AgCu₂SbS₄ in #82; HSE06; theoretical direct gap E_g^dir: 0.48 eV
Rb₂CdO₂(001) surface in #60; r2SCAN (remark: perhaps lowered by a distortion); E_surf: 0.42 J/m^2
zircon-type tantalum orthoborate; Boltzmann equation in r2SCAN; relative coherence contribution to the lattice thermal conductivity at 300 K (BTE, r2SCAN): 1.00 %; κ_L,max/κ_L,min at 300 K (r2SCAN, BTE): 1.20; minimum over directions of the lattice thermal conductivity κ_l at 300 K from r2SCAN Boltzmann transport: 43.13 W/mK; mean ratio of phonon line width to phonon frequency at 300 K (DFT-BTE, r2SCAN): 0.65 %
Sr₂Al₂SiO₇ in #4; DD-RSH-CAM with spin-orbit coupling; theoretical lowest direct band-to-band transition energy minus band gap in DD-RSH-CAM: 0.20 eV
VFeSi₂ in #4; r2SCAN; maximum on-site magnetic moment: 1.88 μB; spontaneous magnetization: 0.51 T; spin polarization ratio at the Fermi energy (absolute value): 9 %; energy of the lowest non-ferromagnetic order relative to the ferromagnetic state: 15 meV per magnetic atom
2H-CuAlO2 in P63/mmc; r2SCAN+U; magnetic moment per atom: 0.00 μB/atom
3R-copper(I) gallium oxide; r2SCAN+U; 4-phonon to total scattering rate ratio τ_4ph⁻¹/τ_tot⁻¹ for heat-carrying modes (phonon BTE, r2SCAN+U, 300 K): 15.8 %
Cu₆Zn₃Sn₃Se₄S₈ in #8; HSE06; theoretical E_gap: 0.93 eV
Zn₃TeS₂ in #9; r2SCANh; clamped-ion dielectric permittivity ε(∞): 6.01; min ω_opt(Γ): 59 cm-1; highest optical phonon frequency for q → 0 including the nonanalytic term: 335 cm-1
RbLiO in Pnma; perturbation theory for the Raman spectrum (r2SCAN, on rev-vdW-DF2's modes); area of the most intense Raman band as a percentage of the total spectral area: 33 %
NdRh₂Pd₄InB(100) surface in #99; r2SCAN; E_surf: 1.62 J/m^2
lanthanum oxytelluride in #139; HSE06; magnetic moment per atom: 0.00 μB/atom
Zn5Se4S in R3m; an optimally tuned hybrid with spin-orbit coupling; theoretical E_gap: 3.04 eV [measured: ZnS0.2Se0.8 (P63mc): band gap 2.84 eV (nanostructure, UV-vis absorption edge)]
LiHg2GaS4 in I-42m; r2SCAN; atomic volume: 22.9 Å³ per atom
AgCuZnSnTe4 in I-4; HSE06+D3; ΔE_f: -0.24 eV/atom
Hf₆PtC₄ in #63; r2SCAN; bulk modulus B: 207 GPa
LaZnSbO in #129; r2SCAN; atomic volume: 21.5 Å³ per atom
Ga₂Ti₅N₃ in #166; r2SCAN+DMFT at 600 K with no U on the anions; DMFT optical spectral weight below 0.5 eV relative to band theory: 101 %; light transmittance τ_v (metal film, thickness 10 nm, DMFT): 25 %; DMFT solar absorptance of a flat surface: 41.4 %; DMFT-calculated linear absorption coefficient for 5000 nm light: 25.7 per μm; DMFT-calculated reflectivity R at λ = 5000 nm: 84 %; PM-phase bandgap E_g in the DMFT calculation of optical spectra: 0.0 eV
CaY₂Ge₄O₁₂(110) surface in #125; r2SCAN+rVV10; valence band maximum below the vacuum level: 6.26 eV
defect chalcopyrite zinc aluminum telluride; r2SCAN with the gap of HSE06, with independent particles; film k at 193 nm: 2.39; index of refraction of the film at 193 nm: 1.74
KYTe₂ in #166; r2SCAN+rVV10; ΔE_f: -1.67 eV/atom
inverse spinel magnesium orthostannate in #74; r2SCAN; mass density: 4.76 g/cm³; energy relative to competing phases: 10 meV per atom; cohesive energy: 5.08 eV/atom [measured: Mg2SnO4 (Fd-3m): density 4.74 g/cm³]
Sc₄Al₄O₁₁ in #1; r2SCAN+rVV10; upper phonon energy cutoff capturing nine-tenths of the lattice contribution to screening: 96 meV
MgCd₂O₃ in #36, temperature: 300; Boltzmann equation in PET-MAD, on a structure that the potential relaxed and DFT didn't; average lattice thermal conductivity at 300 K from the Boltzmann transport equation with a machine-learned potential: 7.91 W/mK; highest principal lattice thermal conductivity at 300 K from the Peierls–Boltzmann equation with a machine-learned force field: 10.68 W/mK; min. principal κ_L (300 K, BTE, MLIP): 5.83 W/mK; κ_ph anisotropy ratio (max/min, 300 K, MLFF + BTE): 1.83; isotropic average of κ_l at 300 K in the absence of isotopic disorder (MLFF-based Boltzmann transport calculation): 8.15 W/mK; mode-averaged relative phonon linewidth ⟨Γ/ω⟩ (MLFF + BTE, 300 K): 1.39 %
ZrMn₆Si₆ in #191; r2SCAN; modulus of rigidity (G): 132 GPa; Young's modulus of elasticity: 315 GPa
HfMoO₄ in #65; r2SCAN+U; min ω_opt(Γ): 123 cm-1
Ca₃SbBO₃ in #194; Boltzmann equation in r2SCAN+rVV10; relative coherence contribution to the lattice thermal conductivity at 300 K (BTE, r2SCAN): 8.39 %; κ_L,max/κ_L,min at 300 K (r2SCAN, BTE): 1.28; minimum over directions of the lattice thermal conductivity κ_l at 300 K from r2SCAN Boltzmann transport: 2.87 W/mK; mean ratio of phonon line width to phonon frequency at 300 K (DFT-BTE, r2SCAN): 3.97 %; isotropically averaged lattice contribution to the thermal conductivity at 300 K (vdW-corrected r2SCAN): 3.13 W/mK
Zn4SeS3 in I-42m, temperature: 900, bands: hse06, carriers: electrons, doping: 19; AMSET without the carriers' screening of phonons (r2SCAN's bands fitted to HSE06's, with spin-orbit coupling); AMSET electron drift mobility at T = 900 K: 54 cm²/(V s); electron drift mobility along the second-best axis at T = 900 K from AMSET: 52 cm²/(V s); polar optical phonon (POP) fraction of intrinsic electron scattering at 900 K: 95 %; intrinsic electron–polar-phonon scattering rate at 900 K: 145.7 per ps; μ_n from AMSET at 900 K and 10¹⁹ electrons/cm³: 45 cm²/(V s); σ (AMSET, n_e = 10¹⁹ cm⁻³, T = 900 K): 72 S/cm
Ba3Rh2In2 in C2/m; r2SCAN+rVV10; mass density: 5.97 g/cm³; energy relative to competing phases: 130 meV per atom; cohesive energy: 3.71 eV/atom; D(E_F): 0.59 per eV per atom
ScRh6GeP3 in P-6; r2SCAN; ΔE_f: -0.91 eV/atom
ScS₂ in #12; r2SCAN; atomic volume: 21.3 Å³ per atom
TiTaO₄ in #109; r2SCAN+U; ΔE_f: -3.24 eV/atom